crystal  space group  theory  high-frequency dielectric constant ε∞ (r2SCAN)  experiment
LiO6PaU  C2/m  r2SCAN  5.93  -
K2SnO3  Pnma  r2SCAN  2.91  -
Ca3N2 (tricalcium dinitride)  C2/m  r2SCAN  6.24  -
AuCs8Ga3In8  R-3c  r2SCAN  8.90  -
GeO2 (germanium(IV) oxide)  C2/m  r2SCAN  3.12  GeO2 (P42/mnm): electronic permittivity 4.4 (along c)
NbO(PO4)  P-4m2  r2SCAN  3.99  -
K2O  P42/mnm  r2SCAN  3.12  -
ScSbO4  Cmmm  r2SCAN  4.14  -
Al3N8P3  P4_332  r2SCAN  5.13  -
Cs4WS5  P21/m  r2SCAN  3.57  -
O4Sr2  Cmcm  r2SCAN  3.08  -
MgS (magnesium monosulfide)  P6_3/m  r2SCAN  3.70  MgS (rock-salt, Fm-3m): electronic permittivity 5.11